{"compound": "CoGa2", "space_group": "Fddd", "system": "(010) surface, 4.3 Å film", "method": "hybrid DFT (HSE06)", "calculated band gap E_g [eV]": 0.00}
{"compound": "Hf2V3Fe", "space_group": "P6_3/mmc", "method": "DFT (r2SCAN)", "calculated band gap E_g [eV]": 0.00}
{"compound": "Ag2CdGeS4", "space_group": "Pmn2_1", "method": "GW (G0W0 from HSE06)", "calculated band gap E_g [eV]": 1.98, "expt.": "Ag2CdGeS4 (Pna21): band gap 2.32 eV (UV/vis/NIR diffuse reflectance)"}
{"compound": "(010)-oriented In2AlSb3 surface", "space_group": "Imm2", "system": "13.5 Å slab", "method": "hybrid DFT (HSE06)", "calculated band gap E_g [eV]": 1.29}
{"compound": "TaTi2Mo5", "space_group": "P4_2/mmc", "method": "hybrid DFT (HSE06)", "calculated band gap E_g [eV]": 0.00}
{"compound": "ZrPt6Zn5", "space_group": "Cmmm", "method": "HISS", "calculated band gap E_g [eV]": 0.00}
{"compound": "KNbO3", "space_group": "R-3", "method": "hybrid DFT (HSE06)", "calculated band gap E_g [eV]": 5.51}
{"compound": "Ir4RhAl5", "space_group": "P4/mmm", "system": "(110) surface, 8.5 Å film", "method": "hybrid DFT (HSE06)", "calculated band gap E_g [eV]": 0.00}
{"compound": "(100)-oriented dicopper tin trisulfide surface", "space_group": "Cmc2_1", "system": "11.4 Å slab", "method": "HSEsol", "calculated band gap E_g [eV]": 1.21}
{"compound": "(10-10)-oriented Ta2RuAl3 surface", "space_group": "P6_3/mmc", "system": "8.8 Å slab", "method": "optB88-vdW", "calculated band gap E_g [eV]": 0.00}
{"compound": "Ti4In3", "system": "(0001) thin film, ~12 Å thick ({0001} of the parent hexagonal lattice), outermost In replaced by Ga", "method": "optB88-vdW", "calculated band gap E_g [eV]": 0.00}
{"compound": "(11-20)-oriented Sc2SbS surface", "space_group": "R3m", "system": "3.7 Å slab", "method": "HSEsol", "calculated band gap E_g [eV]": 0.00}
{"compound": "(11-20)-oriented Nb3WC4 surface", "space_group": "R-3m", "system": "6.3 Å slab", "method": "HSE12", "calculated band gap E_g [eV]": 0.00}
{"compound": "(11-20)-oriented ordered Rb0.5Na0.5PbAs surface", "space_group": "P3m1", "system": "8.5 Å slab", "method": "hybrid DFT (HSE06)", "calculated band gap E_g [eV]": 0.66}
{"compound": "(110)-oriented ordered In0.5Ga0.5Sb surface", "space_group": "Pmc2_1", "system": "15.4 Å slab", "method": "hybrid DFT (HSE06)", "calculated band gap E_g [eV]": 1.02, "expt.": "bulk In0.5Ga0.5Sb (alloy, F-43m): band gap 0.43 eV"}
{"compound": "Hf3ZrCN2", "space_group": "R3m", "method": "TASK", "calculated band gap E_g [eV]": 0.00}
{"compound": "(110)-oriented Sc4FeAl3 surface", "space_group": "P4/mmm", "system": "9.1 Å slab", "method": "DFT (r2SCAN)", "calculated band gap E_g [eV]": 0.00}
{"compound": "(010)-oriented Ag2AuGaF6 surface", "space_group": "C2/m", "system": "12.8 Å slab", "method": "hybrid DFT (HSE06)", "calculated band gap E_g [eV]": 3.20}
{"compound": "RbReO4", "space_group": "I41/a", "system": "(001) surface, 16.2 Å film", "method": "DFT (r2SCAN)", "calculated band gap E_g [eV]": 4.72}
{"compound": "(110)-oriented Ti2Ag5 surface", "space_group": "I4/mmm", "system": "8.2 Å slab", "method": "r2SCAN+rVV10", "calculated band gap E_g [eV]": 0.00}
{"compound": "(10-11)-oriented SrAg2Te2 surface", "space_group": "P-3m1", "system": "3.5 Å slab", "method": "DFT (LDA)", "calculated band gap E_g [eV]": 0.90}
{"compound": "ordered AlAs0.8Sb0.2", "space_group": "Imm2", "method": "DD-RSH-CAM", "calculated band gap E_g [eV]": 1.56}
{"compound": "(100)-oriented LaRuNiAs2 surface", "space_group": "P4/nmm", "system": "8.5 Å slab", "method": "hybrid DFT (HSE06)", "calculated band gap E_g [eV]": 0.00}
{"compound": "(101)-oriented Y5PtZn4 surface", "space_group": "P4/mmm", "system": "3.5 Å slab", "method": "HSEsol", "calculated band gap E_g [eV]": 0.00}